Computed values

According to r2SCAN, Al4MgNi in Cmcm has a nearest neighbours (Ni–Al) of 2.36 Å, a nearest neighbours (Al–Al) of 2.71 Å and a nearest neighbours (Mg–Ni) of 2.74 Å.
At the r2SCAN level, MnRh2Zn in Fm-3m shows a mean Bader basin volume (Mn) of 10.1 Å³, a mean Bader basin volume (Rh) of 16.7 Å³ and a mean Bader basin volume (Zn) of 10.7 Å³.
At the r2SCAN+U level, AcNiO6Tc in P312 shows a hole mass (in the ab plane) of 3.1 m_e and a hole mass (along c) of 6.1 m_e.
According to GW (G0W0@r2SCAN), HfGeTe4 in Cmc21 has a calculated band gap of 0.84 eV. When it is measured, the band gap is 0.6 eV (UV-vis-NIR absorption).
At the r2SCAN+rVV10 level, SrInI3 in Cmcm shows an energy of formation of -1.35 eV/atom.
At the r2SCAN level, Co4Ge6Zn in I-42m shows a mean Bader charge (Co) of -0.33 e, a mean Bader charge (Zn) of 0.49 e and a mean Bader charge (Ge) of 0.14 e.
At the r2SCAN+rVV10 level, Br4Cs3Ga in Pmn21 shows a band centre from the valence band top (filled shells, Br 4p) of -1.73 eV.
At the r2SCAN+U level, CrNaO5V in C2/c shows an electron density of states mass of 4.5 m_e, an effective density of conduction states at 300 K of 2.4e+20 per cm³, a distance to the next conduction band of its spin of 0.00 eV, a hole mass of 0.28 m_e, a hole density of states mass of 4.0 m_e and an effective density of valence states at 300 K of 2e+20 per cm³.
According to r2SCAN+rVV10 shifted to the HSE06 gap, Br2LuSe2 in P-1 has a refractive index at 589 nm (at 33° from b) of 2.39, a refractive index at 589 nm (at 5° from a) of 2.60 and a refractive index at 589 nm (at 24° from c) of 3.27.
According to r2SCAN+rVV10 shifted to the HSE06 gap, Ba2ThTiS6 in C2/m has a refractive index at long wavelengths of 2.72, an electronic permittivity of 7.40, a refractive index at 589 nm of 3.44, a birefringence at long wavelengths of 0.006, a birefringence at 589 nm of 0.198 and an onset of direct absorption at 1 per μm of 1.99 eV.
At the r2SCAN level, Ga3Pd2Y2 in C2/m shows a nearest neighbours (Pd–Ga) of 2.62 Å, a nearest neighbours (Ga–Ga) of 2.66 Å and a nearest neighbours (Y–Pd) of 2.89 Å.
At the r2SCAN level, YbFe4Sb12 in Im-3 shows a net moment of 0.00 μB/atom.